[DFT-r2SCAN] Ca4PdO6 [No. 167]: volume per atom = 12.6 Å³/atom
[HSE06+D3] In2SnSe [No. 122]: volume per atom = 31.6 Å³/atom
[HSEsol] perovskite potassium tantalate: volume per atom = 12.4 Å³/atom [observed: volume 12.69 Å³/atom (298 K, diffraction)]
[r2SCAN+D4] Sb3Te4 [No. 166]: volume per atom = 32.2 Å³/atom
[HSE06+D3] AgIn3Sb2Te2 [No. 42]: volume per atom = 33.0 Å³/atom
[r2SCAN+rVV10] ScGe (scandium monogermanide) [No. 63]: volume per atom = 18.9 Å³/atom
[r2SCANh] Mg3Zn12SnSe16 [No. 119]: volume per atom = 24.2 Å³/atom
[DFT-r2SCAN] Ni5ZrO4(BO3)2 [No. 26]: volume per atom = 9.8 Å³/atom
[r2SCANh] Sc4Nb3Sb(PO4)8(SO4)4 [No. 1]: volume per atom = 14.3 Å³/atom
[DFT-r2SCAN] V3S4 (trivanadium tetrasulfide) [No. 12]: volume per atom = 16.6 Å³/atom [observed: volume 15.62 Å³/atom (diffraction)]
[r2SCAN+rVV10] Pb3Tb14Se24 [No. 5]: volume per atom = 24.5 Å³/atom
[DFT-r2SCAN] MgB2C2 [No. 58]: volume per atom = 9.2 Å³/atom